crystal; symmetry; case; functional; remark; result; expt.
MoCrS6 (molybdenum chromium sulfide); Fm-3m, #225; -; RPBE; -; "electronic density of states near the Fermi level (within about 0.2 eV) 0.885 states/eV per atom; electron spin polarization in an energy window around E_F 22.31 %; largest local spin magnetic moment μ_spin 1.356 Bohr magnetons"; -
intermetallic NiFe; Pm-3m, #221; under an applied pressure of 7.5 GPa; LAK; -; "electronic density of states near the Fermi level (within about 0.2 eV) 1.391 states/eV per atom; electron spin polarization in an energy window around E_F -79.67 %; largest local spin magnetic moment μ_spin 3.197 Bohr magnetons"; NiFe (alloy, Fm-3m) at ambient pressure: ordered moment 2.6 μB (for Fe, neutron diffuse scattering)
NbMoSe4 (niobium molybdenum selenide); Cm, #8; under uniaxial strain of +1.5% in the [100] direction, other dimensions fixed; rev-vdW-DF2; -; "electronic density of states near the Fermi level (within about 0.2 eV) 0.636 states/eV per atom; strain energy 0.632 meV atom⁻¹; σ_uniaxial (tensile > 0) 0.722 GPa"; -
θ-CuGa2; P4/mmm; -; r2SCAN; -; "electronic density of states near the Fermi level (within about 0.2 eV) 0.244 states/eV per atom; average Fermi velocity 11.12 10⁵ m/s"; -
VNbS4 (vanadium niobium sulfide); -; 2D form; PBEsol; -; electronic density of states near the Fermi level (within about 0.2 eV) 0.865 states/eV per atom; -
NbW2C2N; P3m1; +3% biaxial strain in the (0001) plane; PBE; -; electronic density of states near the Fermi level (within about 0.2 eV) 0.248 states/eV per atom; -
V4CN3; Pm-3m, #221; -1.2% [001] uniaxial strain; r2SCAN; -; "electronic density of states near the Fermi level (within about 0.2 eV) 0.724 states/eV per atom; σ_uniaxial (tensile > 0) -8.475 GPa"; -
intermetallic PdAuSn8; C222, #21; -; WC; doubtful; electronic density of states near the Fermi level (within about 0.2 eV) 0.409 states/eV per atom; -